With OFR2, we obtain for AuPbBi (P3m1) (at the lattice parameters of AuSnBi) a N(E) within ~0.2 eV of EF of 0.471 states/eV per atom and an average Fermi velocity of 10.95 10⁵ m/s. Calculations on C14H18Au2Cl4N2 (C2/m) (+0.75% isotropic strain within the (001) plane) with HSE06+D3 yield a lattice constant a of 17.75 angstrom, a lattice parameter b of 6.849 angstrom, a c lattice constant of 8.111 angstrom, a density of 2.692 g cm⁻³, an average nearest-neighbor distance ⟨dNN⟩ of 1.300 angstrom and a minimum first-shell coordination distance d_min of Cl of 2.283 angstrom. In experiments on C14H18Au2Cl4N2 (C2/m), a = 17.773, b = 6.84, c = 8.373 Å (single crystal, 298 K, single-crystal X-ray diffraction, on the paper's own axes). With r²SCAN, we obtain for ordered Sr2InCu3Sn1.5Ge2.5 (Fmm2) a volume of 21.1 Å3/atom. With HLE17, we obtain for BaFe2As4O14 (C2/c) (remark: not the ground state) a maximum local spin moment of 4.092 μ_B. Calculations on UPdSb2 (P4/nmm) with r²SCAN yield an E_form of -0.59 eV atom⁻¹. Calculations on TiMo2AlC2 (P6_3/mmc) with GGA-PBEsol yield an E_form of -0.54 eV atom⁻¹. With r²SCAN, we obtain for HgSiSe (P2_1/m) a reflectivity at 589 nm of 62.79 %, an optical constant n at 193 nm of 1.094 and an absorption index k at 193 nm of 1.575. Calculations on KBaHgSb (P4_2/mmc) with r²SCAN yield a median optical transition energy of 2.019 eV and a total energy with respect to the F-43m-ordered phase of 15.82 meV atom⁻¹. Calculations on Ni3AgSn2Sb (Cm) (under an applied pressure of 16 GPa) with WC yield a computed energy band gap of 0.00 eV. Calculations on Ga4NAs3 (Pmm2) with r²SCAN (remark: doubtful: the result may have an error that comes from the set-up or the analysis) yield a first-shell ⟨d⟩ at the Ga site of 2.236 angstrom. With optB88-vdW, we obtain for BiNi2F9 (P321) (remark: doubtful: it includes the strain energy of another functional's geometry) an E_form of -2.08 eV atom⁻¹. Calculations on Cs2PoI6 (Fm-3m) with N12 yield a volume of 48.7 Å3/atom. Measurements on Cs2PoI6 (Fm-3m) find a volume of 45.52 Å³/atom (diffraction). With HSE, we obtain for Zr2V2C3N (R-3m) (at the lattice parameters of Ti2V2C3N) a c33 of 677.2 GPa, a c44 of 333.5 GPa, a Poisson's ratio from the Hill-averaged bulk and shear moduli of 0.294, a polycrystalline longitudinal elastic wave velocity vl of 10.27 km/s, a transverse wave speed cT in a polycrystalline solid of 5.545 km/s and a Debye characteristic temperature from elastic data of 881.7 K. Calculations on TiNbAs (P4/nmm) with r²SCAN yield an E_form of -0.55 eV atom⁻¹. Calculations on PtSn2Nb2S10 (P-3m1) (at 4 GPa) with r2SCAN+D3(BJ) yield a volume change of -7.982 %. With r²SCAN, we obtain for HfTaGe (I4/mmm) a lattice constant a of 3.856 angstrom, a c lattice constant of 14.69 angstrom, a density of 13.14 g cm⁻³ and an average nearest-neighbor distance ⟨dNN⟩ of 2.749 angstrom. Calculations on TiCo5Al4 (P4/mmm) (uniaxial [110] strain of +2%) with GGA-PBEsol yield an average lateral strain of -0.416 %. Calculations on PtFe6Ni7 (P4/mmm) with BEEF-vdW yield a N(E) within ~0.4 eV of EF of 0.845 states/eV per atom, a spin polarization around the Fermi energy of -44.99 % and a maximum local spin moment of 2.652 μ_B. With r²SCAN, we obtain for Sc6Zn7 (R-3m) a volume of 18.1 Å3/atom. With evGW0@PBEsol, we obtain for In7Te10 (R32) (under an applied pressure of 3 GPa) a computed energy band gap of 1.59 eV. Calculations on YGa (Cmcm) (uniaxial [100] strain of -2%) with PET-OMAD-S (machine-learned potential) yield a volume of 22.9 Å3/atom. In experiments on unstrained YGa (Cmcm), the volume is 23.79 Å³/atom (diffraction). With DD-r2SCANH, we obtain for Si4H8N2S2 (C2/c) (-2% biaxial strain in the (100) plane) a computed lowest direct bandgap of 6.223 eV. With PET-OMat-S (machine-learned potential), we obtain for ordered W1.5Mo1.5Pt (P-4m2) (-2.4% isotropic strain within the (001) plane) an energy relative to the unstrained structure of 14.07 meV atom⁻¹ and an average in-plane normal stress (+ tensile, − compressive) of -6.675 GPa. With BEEF-vdW, we obtain for KHgN3O6 (R3) (remark: doubtful) a hole conductivity effective mass (directional harmonic mean) of 1.588 mₑ.